First-principles data

formula	space group	case	theory	remark	result	lab value
H4MnO2Cl2	C2/m	-	HSE	not the ground state	theoretical widest DOS gap near the Fermi level E<sub>F</sub> 5.059 eV; theoretical electronic gap between occupied and empty levels 5.059 eV; largest atomic spin magnetic moment 4.593 Bohr magnetons	-
MnFe2Ni3	P2/m	(001) surface, 6.1 Å film	LDA	-	magnetic moment per atom 1.69 μ_B/atom	-
B1 TiC	-	-	RPBE	-	density of states within about 0.4 eV of the Fermi energy 0.156 states/eV per atom	-
TiNiSi<sub>2</sub>(100) surface	Pmn2<sub>1</sub>, No. 31	5.7 Å slab	vdW-DF-cx	doubtful: it includes the strain energy of another functional's geometry	γ<sub>surf</sub> 1.86 J/m^2	-
FeCoO<sub>4</sub>	-	2D form	WC	-	density of states within about 0.4 eV of the Fermi energy 0.691 states/eV per atom; spin polarization near E<sub>F</sub> -55.47 %; largest atomic spin magnetic moment 1.839 Bohr magnetons	-
ordered Hg<sub>0.25</sub>Zn<sub>0.75</sub>S	Pm, No. 6	point defect As<sub>S</sub> (site 3 of 4), 1-in-16 substitution, +2% biaxial epitaxial strain on (010), i.e. {11-20} referred to the hexagonal parent cell	GGA-PBEsol	-	theoretical widest DOS gap near the Fermi level E<sub>F</sub> 0.870 eV; theoretical electronic gap between occupied and empty levels 0.000 eV	-
moganite (SiO2)	C2/c	(001) surface, 3.4 Å film	PBE0@PBE	-	theoretical band gap E<sub>g</sub> 7.50 eV	bulk SiO2 (quartz, P3121): band gap 9.0 eV (approximate)
ordered PtGe<sub>0.5</sub>Si<sub>0.5</sub>(010) surface	Pmc2<sub>1</sub>, No. 26	11.9 Å slab	LDA	-	electron work function 4.93 eV	-
Sr2ZrSnO6	I4/m	-	r²SCAN	-	unit-cell edge length a 5.742 angstrom; c 8.277 angstrom; density 5.855 g/cm^3; nearest-neighbor distance averaged over all atoms 2.174 angstrom; mean Sr–neighbor distance (8 nearest neighbors) 2.747 angstrom	-
fcc Ca(110) surface	-	5.9 Å slab	GGA-PBEsol	doubtful: it includes the strain energy of another functional's geometry	γ<sub>surf</sub> 0.58 J/m^2	-
Hf2Al3	Fdd2	(100) surface, 9.5 Å film	GGA-PBEsol	-	γ<sub>surf</sub> 1.97 J/m^2	-
rock-salt InP(110) surface	Fm-3m, No. 225	9.7 Å slab	rev-vdW-DF2	-	electron work function 4.81 eV	InP (F-43m): work function 4.65 eV ((110) face)
greenockite (CdS)	-	(11-20) facet, 4.1 Å slab	PBEsol+D3(BJ)	-	E<sub>vac</sub> − E<sub>VBM</sub> 6.11 eV	CdS (P63mc): ionisation energy 7.21 eV
Sb<sub>2</sub>Se<sub>2</sub>Te	R3m, No. 160	2D form, layer count 1	vdW-DF-cx	-	theoretical minimum direct band gap 1.000 eV	-
LaRhGe<sub>3</sub>	I4mm, No. 107	-	GGA-PBEsol	-	mean atomic volume 19.4 A^3/atom	-
ordered Sn<sub>0.375</sub>Si<sub>0.625</sub>	P3m1, No. 156	point defect Mg<sub>Si</sub> (site 3 of 5), 1 out of 20	r²SCAN+rVV10	doubtful: it includes the strain energy of another functional's geometry	substitution energy 1.15 eV	-
Cu3Se2	Cmm2	Br substituting for Se (8-fold site), 1 in 12	PET-OMAD-S (machine-learned potential)	-	substitution energy 0.11 eV	-
HfZrN2	P-6m2	under -1.2% of biaxial strain in the (0001) plane	GGA-PBEsol	-	density of states within about 0.4 eV of the Fermi energy 0.258 states/eV per atom	-
YIn<sub>3</sub>	-	(111)-cut slab, thickness ~10 Å, Mg replacing the outermost In atoms	GGA-PBE	-	electron work function 3.54 eV	-
ordered PbHf<sub>0.5</sub>Zr<sub>0.5</sub>O<sub>3</sub>	Imm2, No. 44	-	HSE06@PBE	-	theoretical band gap E<sub>g</sub> 3.68 eV	-
In2GaSb3	P3m1	neutral Sb vacancy (next to 4 In), 24-atom cell	RPBE	doubtful	density of states within about 0.4 eV of the Fermi energy 0.171 states/eV per atom	-
Si<sub>3</sub>GeSn<sub>2</sub>	Imm2, No. 44	-	RPBE	doubtful: it includes the strain energy of another functional's geometry	enthalpy of formation 0.15 eV per atom	-
Ga<sub>2</sub>AlAsN<sub>2</sub>	Pm, No. 6	-	GGA-PBEsol	-	mean atomic volume 15.1 A^3/atom	-
Pb<sub>4</sub>SnTe<sub>5</sub>	R-3m, No. 166	-	HSE	-	theoretical minimum direct band gap 0.984 eV	Pb0.8Sn0.2Te (alloy, Fm-3m): band gap 0.21 eV (300 K, p-type, near-surface region, from extrapolation of capacitance curve, electrolyte capacitance-voltage)
TiO<sub>2</sub>(B)	C2/m, No. 12	(100) facet, 17.6 Å slab	GGA-PBE	-	E<sub>vac</sub> − E<sub>VBM</sub> 7.45 eV	TiO2 (anatase, I41/amd): ionisation energy 7.3 eV (valence band maximum relative to vacuum)
CsGeBr<sub>2</sub>Cl(010) surface	Cm, No. 8	4.0 Å slab	r²SCAN	-	γ<sub>surf</sub> 0.12 J/m^2	-
InGaNAs	R3m	(11-20) surface, 5.6 Å film	r²SCAN+D3(BJ)	doubtful: it includes the strain energy of another functional's geometry	γ<sub>surf</sub> 0.38 J/m^2	-
MgPb3O4	P4mm	-	rev-vdW-DF2	-	theoretical widest DOS gap near the Fermi level E<sub>F</sub> 1.723 eV; theoretical electronic gap between occupied and empty levels 1.723 eV	-
1T-GeI<sub>2</sub>	-	2D form, 4-layer slab	rev-vdW-DF2	-	E<sub>vac</sub> − E<sub>VBM</sub> 5.97 eV	-
CdSb<sub>4</sub>(001) surface	P2<sub>1</sub>/c, No. 14	4.5 Å slab	GGA-PBE	-	E<sub>vac</sub> − E<sub>VBM</sub> 4.24 eV	-
PtCuSn<sub>2</sub>(10-10) surface	P-3m1, No. 164	7.1 Å slab	LDA	-	density of states within about 0.2 eV of the Fermi energy 0.443 states/eV per atom	-
WCrSi4	C2/m	(100) surface, 15.3 Å film	GGA-PBEsol	doubtful	electron work function 4.39 eV	-